| Compound | Space group | System | Functional | Result | experimental value |
|---|---|---|---|---|---|
| Pt2Si | I4/mmm | biaxially strained by +2.4% in the (110) plane | r2SCAN meta-GGA | softest optical mode frequency at q = 0 (negative if unstable) 116.7 cm⁻¹ | - |
| TaRuCoAl | P4mm | +1.5% biaxial strain in the (001) plane, other dimensions held | PET-OMAD-S (machine-learned potential) | softest optical mode frequency at q = 0 (negative if unstable) 137.6 cm⁻¹ | - |
| MoS9W2 | Cmmm | - | WC | N(E) within ~0.4 eV of E_F 0.604 states/eV per atom | - |
| CoHfNiSi2 | F222 | ordered, space group I-4m2 | SevenNet-0 (machine-learned potential) | atomic volume 13.5 Å3/atom | - |
| AsCd2O7V | Cm | - | SevenNet-0 (machine-learned potential) | atomic volume 14.7 Å3/atom | - |
| KBiTi2O6 | Amm2 | - | DFT (PBEsol) | theoretical lowest direct bandgap 2.958 eV | K0.5Bi0.5TiO3 (alloy, P4mm): optical gap = 3.01 eV (ceramic, direct, (αhν)^2 plot, UV-visible Tauc plot) |
| CdGeHfO6Zn | R3 | biaxially strained by +0.75% in the (0001) plane | PET-OMat-S (machine-learned potential) | elastic strain energy 1.395 meV per atom; ⟨σ_∥⟩ (tension positive) 2.634 GPa | - |
| ordered PbS0.5Se0.5 | R-3m | biaxially strained by +3% in the (11-20) plane | DFT (PBE) | softest optical mode frequency at q = 0 (negative if unstable) -56.45 cm⁻¹ | - |
| Cl3Mg3N | Pm-3m | - | DFT (PBEsol) | electron effective mass m* 0.24 m₀ | - |
| ScLuF6 | P2/m | - | DFT (PBEsol) | bulk modulus K 99 GPa | - |
| B2 NiAl | Pm-3m | -3% biaxial strain in the (110) plane | EAM (force field) | elastic strain energy 23.54 meV per atom; ⟨σ_∥⟩ (tension positive) -11.96 GPa | - |
| F12K2SnW | Cmmm | - | DFT (PBE) | atomic volume 19.4 Å3/atom | - |
| ordered Cd0.5Zn0.5S | P3m1 | - | PBE0@PBE | theoretical lowest direct bandgap 3.007 eV | - |
| Ba3NiO8Si2 | C2/c | - | PBE+U | enthalpy of formation -3.07 eV/atom | - |
| Ba2O6PbZr | Fm-3m | biaxially strained by -2% in the (111) plane | MACE-MPA-0 (machine-learned potential) | atomic volume 15.5 Å3/atom | - |
| WC-type MoN | P-6m2 | biaxially strained by +0.8% in the (0001) plane | DFT-LDA | atomic volume 9.9 Å3/atom | unstrained MoN (P63mc): volume = 10.01 Å³/atom (diffraction) |